Task: estimate the DFT (r2SCAN) result for monoclinic AuSbO$_3$ (space group C2/m, monoclinic) (remark: without LO-TO splitting).
Answer: top zone-centre optical mode 702 1/cm

Task: estimate the DFT (r2SCAN) result for rhombohedral BaTiO$_3$ (remark: without LO-TO splitting).
Answer: top zone-centre optical mode 541 1/cm
As measured, BaTiO3 (R3m) has a highest zone-centre phonon of 522 cm⁻¹ (single crystal, Raman scattering).

Q: What does DFT (r2SCAN) give for tetragonal Be$_2$SnGeAs$_4$ (space group I$\bar{4}$, tetragonal) (remark: without LO-TO splitting)?
A: The top zone-centre optical mode is 540 1/cm.

Q: What does DFT (r2SCAN) give for tetragonal GaMoSbO$_6$ (space group P4$_2$nm, tetragonal) (remark: without LO-TO splitting)?
A: The top zone-centre optical mode is 757 1/cm.

Q: What does DFT (r2SCAN) give for weberite-type Sm$_3$TaO$_7$ (space group C222$_1$, orthorhombic) (remark: without LO-TO splitting)?
A: The top zone-centre optical mode is 861 1/cm.

Task: estimate the r²SCAN+rVV10 result for triclinic Na$_2$Mg(SO$_3$)$_2$·2H$_2$O (space group P$\bar{1}$, triclinic) (remark: without LO-TO splitting).
Answer: top zone-centre optical mode 3296 1/cm

Q: What does DFT (r2SCAN) give for tetragonal Y$_2$CoIn$_8$ (space group P4/mmm, tetragonal) (remark: without LO-TO splitting)?
A: The top zone-centre optical mode is 194 1/cm.

Q: What does DFT (r2SCAN) give for MgAl3SiO6(BO3) (space group Pnma) (remark: without LO-TO splitting)?
A: The top zone-centre optical mode is 1469 1/cm.